crystal	space group	system	functional	remark	volume [Å³/atom]	measured
TiMoCu	P4/nmm	-	PET-MAD-S 1.6 (machine-learned potential)	-	14.5	-
Li₅VO₅	C2/m, no. 12	-	PET-OMAD-S+D3(BJ) (machine-learned potential)	-	8.4	-
Cd₄SeTe₃	Pm, no. 6	-1% biaxial strain parallel to (001)	bond-order (force field)	-	31.9	-
Al₂InSe₂S₂	Cm, no. 8	-	GGA-PBEsol	-	20.1	-
CuCl₃	C2/m, no. 12	-	rVV10	not the ground state	22.2	-
Sb₄Al₃PAs₆	R3m, no. 160	-	r2SCAN+D3(BJ)	-	28.9	-
In₆PBi₄Sb	P3m1, no. 156	-	MS1	-	35.5	-
RuRhPtAl3	Amm2	-1.5% biaxial strain in the (001) plane	HSE	-	13.1	-
Sc₂Ru₄BCSi₂	Amm2, no. 38	-	r²SCAN	-	13.3	-
Ir4Sb4TeSe3	R3	-	HSE	-	20.3	-
Pt₂CuLi	Fm-3m, no. 225	-	BEEF-vdW	-	13.8	-
cubic cadmium monosulfide	F-43m, no. 216	-1% uniaxial strain parallel to [001]	r²SCAN	-	25.3	unstrained CdS (F-43m): volume 24.81 Å³/atom (diffraction)
ScW₂B₆	P6/mmm, no. 191	-	LAK	-	9.0	-
HfTiNb₈	Cmmm, no. 65	-	rev-vdW-DF2	-	18.2	-
MgAgP	P4/nmm	-	r²SCAN	-	17.6	-
Pd₃PtTe₄	C2/m, no. 12	-	PET-MAD-S 1.6 (machine-learned potential)	-	22.0	-
In₂C	P6₃/mmc, no. 194	-	GGA-PBEsol	-	18.6	-
GaAlBP₃	C222₁, no. 20	-	LDA	-	16.5	-
YNi₂SiP	Fmm2, no. 42	-	rMS-RPBEl	-	14.4	-
CuInPbTe3Se	P1	-	GGA-PBEsol	-	30.8	-
SbInF₆	R-3, no. 148	-	r²SCAN	doubtful	16.4	-
ZrSe3	P21/m	-1% uniaxial strain along [010]	r2SCAN+D3(BJ)	-	23.8	unstrained ZrSe3 (P21/m): volume 23.74 Å³/atom (diffraction)
AgInSe2	R-3m	+0.75% biaxial strain in the (11-20) plane	MACE-MPA-0 (machine-learned potential)	-	23.3	unstrained AgInSe2 (I-42d): volume 27.00 Å³/atom (diffraction)
YPt₅Al₂	I4/mmm, no. 139	-	HSEsol	-	15.3	-